| crystal | symmetry | case | theory | c lattice constant [Å] | ρ [g/cm³] | mean nearest-neighbour distance [Å] | shortest O nearest-neighbour distance [Å] | distance from oxygen to the furthest atom in its first coordination sphere [Å] | strain along the (100) plane normal [%] | observed |
|---|---|---|---|---|---|---|---|---|---|---|
| Ba2YFe3O8 | P4/mmm | -2.25% biaxial strain in the (100) plane | r2SCAN | 11.65 | 6.145 | 2.075 | 1.835 | 2.138 | 2.201 | unstrained Ba2YFe3O8 (P4/mmm): a = 3.917, c = 11.825 Å (295 K, neutron powder diffraction) |